Simulation summary

| Crystal | Space group | System | Theory | Remark | Result | experiment |
|---|---|---|---|---|---|---|
| trigonal gadolinium trihydride | - | - | PBEsol | - | lattice parameter a 6.352 angstrom; lattice constant c 6.571 angstrom | a = 6.466, c = 6.717 Å (diffraction) |
| Sn$_{5}$Se$_{7}$ | C2/m, no. 12 | substitutional bismuth on the tin site (site 3 of 3), 20% Bi doping | r2SCAN | - | lattice parameter a 13.60 angstrom; unit-cell parameter b 4.044 angstrom; lattice constant c 12.56 angstrom; ⟨d⟩ from the doped site to its 3 NNs 2.839 angstrom; ΔV/V (per-atom volumes) -0.020 % | - |
| AgAlS2 | P3m1 | Se substituting for S (4-fold site), 5.56% Se | HSE06 | - | lattice parameter a 3.531 angstrom; lattice constant c 6.876 angstrom; ⟨d⟩ from the doped site to its 4 NNs 2.487 angstrom; ΔV/V (per-atom volumes) 0.929 % | - |
| In$_{3}$PAsSb | P$\bar{4}$m2, no. 115 | substitutional germanium on the indium site (next to 2 As and 2 P), 1 out of 12 | r2SCAN | - | lattice parameter a 4.383 angstrom; lattice constant c 18.37 angstrom; ⟨d⟩ from the doped site to its 4 NNs 2.494 angstrom; ΔV/V (per-atom volumes) -0.796 % | - |
| Ba$_{2}$MgAl$_{3}$Ge$_{4}$ | C222, no. 21 | substitutional lead on the aluminum site (5-fold site), 1 out of 9 | r2SCAN | - | lattice parameter a 6.783 angstrom; unit-cell parameter b 6.797 angstrom; lattice constant c 10.42 angstrom; ⟨d⟩ from the doped site to its 5 NNs 2.920 angstrom; ΔV/V (per-atom volumes) 2.788 % | - |
| Ca2Co4Ge3P | P4mm | - | r2SCAN | - | lattice parameter a 3.920 angstrom; lattice constant c 10.09 angstrom | - |
| AgIn$_{4}$AlTe$_{8}$ | P$\bar{4}$2m, no. 111 | substitutional antimony on the tellurium site (next to 1 Ag and 2 In), 1 out of 16 | r2SCAN | - | lattice parameter a 6.239 angstrom; lattice constant c 12.65 angstrom; ⟨d⟩ from the doped site to its 3 NNs 2.774 angstrom; ΔV/V (per-atom volumes) -0.502 % | - |
| TiAl7 | C2/m | - | PBEsol | - | lattice parameter a 4.979 angstrom; unit-cell parameter b 2.874 angstrom; lattice constant c 18.26 angstrom | - |
| HfTi4C2N3 | R3m | - | r2SCAN | - | lattice parameter a 3.069 angstrom; lattice constant c 37.51 angstrom | - |
| Hf2ZrV2Se10 | C2/m | - | r²SCAN+D3(BJ) | - | lattice parameter a 13.77 angstrom; unit-cell parameter b 3.636 angstrom; lattice constant c 13.96 angstrom; mass density 6.365 g/cm3; average nearest-neighbor distance 2.581 angstrom; conventional-cell β 91.37 deg | - |
| Mg3Y3ZnSi2 | P-62m | - | PBEsol | - | lattice parameter a 7.110 angstrom; lattice constant c 4.311 angstrom; mass density 4.057 g/cm3; average nearest-neighbor distance 2.827 angstrom; average bond length from Y to its 15 closest atoms 3.320 angstrom | - |
| tetrataenite (NiFe) | - | substitutional germanium on the iron site, 1 out of 16 | r2SCAN | - | lattice parameter a 2.522 angstrom; lattice constant c 3.527 angstrom; ⟨d⟩ from the doped site to its 12 NNs 2.523 angstrom; ΔV/V (per-atom volumes) 0.462 % | - |
| ZnWO4 | P21/c | - | r2SCAN | - | lattice parameter a 5.542 angstrom; unit-cell parameter b 4.674 angstrom; lattice constant c 5.565 angstrom; mass density 7.804 g/cm3; average nearest-neighbor distance 1.907 angstrom; conventional-cell β 112.4 deg | ZnWO4 (P2/c): density = 7.8 g/cm³ (experimental density) |
| pentatitanium trisilicide | P6$_{3}$/mcm, no. 193 | substitutional iron on the titanium site (15-fold site), 1 out of 20 | PBEsol | - | lattice parameter a 7.389 angstrom; lattice constant c 5.057 angstrom; ⟨d⟩ from the doped site to its 15 NNs 2.932 angstrom; ΔV/V (per-atom volumes) -1.177 % | - |
| Ag3GeS4 | I-42m | - | r2SCAN | - | lattice parameter a 5.657 angstrom; lattice constant c 11.18 angstrom | - |
| Ba4Mg5Y | P4/mmm | - | r2SCAN | - | lattice parameter a 4.174 angstrom; lattice constant c 22.02 angstrom; mass density 3.288 g/cm3; average nearest-neighbor distance 3.616 angstrom; smallest interatomic separation 3.231 angstrom | - |
| ZrPd$_{9}$Sb$_{2}$ | P4/mmm, no. 123 | - | r2SCAN | - | lattice parameter a 4.015 angstrom; lattice constant c 12.04 angstrom | - |
| M-YTaO4 | C2/c | Cu substituting for Ta, 25% Cu | r2SCAN | - | lattice parameter a 6.926 angstrom; unit-cell parameter b 10.96 angstrom; lattice constant c 5.043 angstrom; ΔV/V (per-atom volumes) -0.523 % | - |
| Ag2MnGeS4 | I-4 | As substituting for S, 1 in 16 | r2SCAN | - | lattice parameter a 5.734 angstrom; lattice constant c 10.79 angstrom; ⟨d⟩ from the doped site to its 4 NNs 2.486 angstrom; ΔV/V (per-atom volumes) 0.410 % | - |
| NiBiF$_{5}$ | C2/c, no. 15 | substitutional chlorine on the fluorine site (site 1 of 3), 1 out of 20 | HSE06 | not the ground state | lattice parameter a 9.214 angstrom; unit-cell parameter b 6.681 angstrom; lattice constant c 8.009 angstrom; ⟨d⟩ from the doped site to its 2 NNs 2.346 angstrom; ΔV/V (per-atom volumes) 3.476 % | - |
| Ba$_{2}$Ag$_{4}$Zn$_{3}$Ga | C222, no. 21 | substitutional lithium on the silver site (site 1 of 3), 1 out of 12 | r2SCAN | - | lattice parameter a 6.615 angstrom; unit-cell parameter b 6.847 angstrom; lattice constant c 10.30 angstrom; ⟨d⟩ from the doped site to its 4 NNs 2.700 angstrom; ΔV/V (per-atom volumes) 0.166 % | - |
| Mg$_{3}$Cd$_{3}$Zn$_{2}$S$_{8}$ | P$\bar{4}$, no. 81 | substitutional beryllium on the magnesium site (site 1 of 2), 1 out of 6 | r2SCAN | - | lattice parameter a 5.633 angstrom; lattice constant c 11.17 angstrom; ⟨d⟩ from the doped site to its 4 NNs 2.165 angstrom; ΔV/V (per-atom volumes) -2.827 % | - |
| chalcopyrite CuAlSe2 | I-42d | - | r2SCAN | - | lattice parameter a 5.594 angstrom; lattice constant c 11.04 angstrom | a = 5.6 Å (chalcopyrite, 300 K) |
| calcium orthostannate | Pbam, no. 55 | substitutional hydrogen on the oxygen site (5-fold site), 1 out of 32 | r2SCAN | - | lattice parameter a 5.755 angstrom; unit-cell parameter b 9.700 angstrom; lattice constant c 3.285 angstrom; ⟨d$_{NN}$⟩ at the dopant site 2.011 angstrom; ΔV/V (per-atom volumes) 0.602 % | - |
| Mn$_{5}$Ni | P$\bar{6}$2m, no. 189 | substitutional aluminum on the nickel site, 16.7% Al doping | r2SCAN | - | lattice parameter a 4.274 angstrom; lattice constant c 3.963 angstrom; ⟨d⟩ from the doped site to its 12 NNs 2.520 angstrom; ΔV/V (per-atom volumes) 0.991 % | - |
| Rh$_{3}$CuAl$_{4}$ | Pmmm, no. 47 | - | r2SCAN | - | lattice parameter a 2.955 angstrom; unit-cell parameter b 4.217 angstrom; lattice constant c 8.463 angstrom | - |
| arsenic selenide | C2/m, no. 12 | - | r²SCAN+rVV10 | - | lattice parameter a 13.69 angstrom; unit-cell parameter b 3.732 angstrom; lattice constant c 9.505 angstrom | a = 13.37, b = 3.73, c = 9.31 Å (powder, diffraction, on the paper's own axes) |
| Hf3Fe8Sn | Cm | - | PBEsol | - | lattice parameter a 8.425 angstrom; unit-cell parameter b 4.865 angstrom; lattice constant c 8.419 angstrom | - |
| MgCdHg$_{2}$S$_{4}$ | I$\bar{4}$2m, no. 121 | - | PBEsol | - | lattice parameter a 5.832 angstrom; lattice constant c 11.54 angstrom; mass density 5.638 g/cm3; average nearest-neighbor distance 2.483 angstrom; average bond length from Hg to its 4 closest atoms 2.546 angstrom | - |
| Sn3Si4C3 | P1 | - | r2SCAN | - | lattice parameter a 3.291 angstrom; unit-cell parameter b 5.076 angstrom; lattice constant c 10.27 angstrom | - |
| SrCuCrAs$_{2}$ | I$\bar{4}$m2, no. 119 | substitutional zirconium on the strontium site, 1 out of 5 | r2SCAN | - | lattice parameter a 4.005 angstrom; lattice constant c 12.22 angstrom; ⟨d⟩ from the doped site to its 8 NNs 3.171 angstrom; ΔV/V (per-atom volumes) -4.504 % | - |
| VMo4Si10 | I4/mmm | As substituting for Si (site 1 of 5), 5% As | r2SCAN | - | lattice parameter a 3.196 angstrom; lattice constant c 39.07 angstrom; ⟨d⟩ from the doped site to its 10 NNs 2.614 angstrom; ΔV/V (per-atom volumes) 0.723 % | - |